Pd5Ni (space group R32)
functional: GGA-PBEsol
DOS within ~0.4 eV of EF: 1.683 states/eV per atom
electron spin polarization in an energy window around EF: -38.82 %
maximum local spin moment: 0.974 μ_B

Hf2CrB6 (space group P6/mmm), (10-10) surface, 4.6 Å film
functional: SevenNet-0 (machine-learned potential)
surface energy per unit area: 2.84 J m-2

TiSi (space group Cmcm), (010) surface plane, 9.3 Å film
functional: DFT-LDA
work function: 3.77 eV

Y2C2Se (space group P-1)
functional: rev-vdW-DF2
DOS within ~0.4 eV of EF: 0.289 states/eV per atom

SrReO3 (space group C2/m), Nb substituting for Re, 1 in 6
functional: GGA-PBEsol
substitution energy: -1.85 eV

YSe2 (space group P-1)
functional: r²SCAN
isotropic shear modulus μ (Hill approximation): 26.06 GPa
Young's modulus E in the Hill approximation: 68.69 GPa
Poisson's ratio (Voigt–Reuss–Hill average): 0.318
polycrystalline longitudinal sound velocity: 4.358 km/s
polycrystalline shear wave velocity: 2.253 km/s
elastic Debye temperature θD: 251.5 K

La3Zn8In3 (space group C2/m), Mg substituting for In (8-fold site), 1 in 6
functional: r2SCAN+SOC
DOS within ~0.4 eV of EF: 0.481 states/eV per atom

Au8In3 (space group C2/m), neutral neon interstitial (Ne_{i}), 33-atom cell
functional: TM
DOS within ~0.4 eV of EF: 0.277 states/eV per atom

LuF3 (space group Pm-3m), chlorine at the fluorine position (ClF), 1 in 24
functional: GGA-PBEsol
substitution energy: 2.63 eV

CrSnO2 (space group R-3m), neutral oxygen monovacancy (VO), 28-atom cell
functional: r²SCAN
mean outward NN displacement Δr around the defect: 0.015 Å
maximum host-atom displacement: 0.723 Å

Sn2GeSe4 (space group C2/m)
functional: AM05
DOS within ~0.4 eV of EF: 0.348 states/eV per atom

Pd3AgCu2 (space group P-3m1), neutral palladium-on-silver antisite defect (PdAg), 54-atom cell
functional: r²SCAN
DOS within ~0.4 eV of EF: 0.518 states/eV per atom

Ru2NiCuAl4 (space group I4mm), (100) surface plane, 6.0 Å film
functional: HSE12s
remark: doubtful: it includes the strain energy of another functional's geometry
surface energy per unit area: 2.15 J m-2

CaIrO4 (space group C2/c)
functional: optPBE-vdW
DOS within ~0.4 eV of EF: 0.576 states/eV per atom
electron spin polarization in an energy window around EF: 44.41 %
maximum local spin moment: 0.457 μ_B

CoB (space group Pnma)
functional: GGA-PBEsol
average volume per atom: 7.5 Å³ per atom
measured: volume = 7.86 Å³/atom (diffraction)

YNi3AlB (space group P6/mmm), neutral C interstitial, 36-atom cell
functional: r2SCAN+rVV10
DOS within ~0.4 eV of EF: 0.522 states/eV per atom

Pt3S2Se2Te2 (space group P3m1), neutral platinum-on-tellurium antisite defect (PtTe) (site 2 of 2), 36-atom cell, from the pure elements
functional: rev-vdW-DF2
defect formation energy: 1.05 eV

MnGe (space group P6/mmm), (10-10) surface plane, 7.2 Å film
functional: r²SCAN
work function: 4.42 eV

YRhNiB2C (space group I-4m2), (100) surface plane, 5.4 Å film
functional: GGA-PBEsol
work function: 4.19 eV

Ti3Au4Al (space group I4/mmm), (100) surface plane, 4.4 Å film
functional: PBEsol+SOC
net magnetic moment μ: 0.36 μB per atom

Pd4Au5 (space group Immm), (010) surface, 8.5 Å film
functional: GGA-PBEsol
surface energy per unit area: 1.74 J m-2

MoSi2C3 (space group P63mc), neutral Si-on-Mo antisite, 48-atom cell, from the pure elements
functional: GGA-PBEsol
defect formation energy: -0.42 eV

Cd3Zn2S2Te3 (space group Imm2), (100) surface plane, 8.6 Å film
functional: HISS
calculated electronic band gap: 2.30 eV

Ge4C (space group P-1), Ga substituting for Ge (site 1 of 4), 1 in 24
functional: HSE
DOS within ~0.4 eV of EF: 0.082 states/eV per atom

Sn3Ge9Si2 (space group P1), neutral germanium monovacancy (VGe) (site 2 of 9), 28-atom cell, from the pure elements
functional: r²SCAN
defect formation energy: 2.21 eV

In2AlGa2As4Bi (space group C2221)
functional: GGA-PBEsol
average volume per atom: 26.7 Å³ per atom

GeTe (space group P3m1)
functional: MS0
DOS within ~0.2 eV of EF: 0.118 states/eV per atom

MgYAl, (10-10) film, about 9 Å thick, with Sc for the outermost Y
functional: mBEEF
work function: 4.03 eV

InAl6Sb7 (space group R3m)
functional: DD-PBE0
calculated maximum gap around the Fermi energy: 1.230 eV
calculated E_LUMO − E_HOMO: 1.230 eV

Pb5SnS4Se2 (space group P-3m1), (10-10) surface plane, 7.3 Å film
functional: HSE
calculated electronic band gap: 1.41 eV

SrZn2Al5 (space group Immm), (010) surface plane, 14.6 Å film
functional: GGA-PBEsol
work function: 4.01 eV

PbSn4S5 (space group I4), (100) surface plane, 18.3 Å film
functional: r²SCAN
calculated Eg (direct): 1.310 eV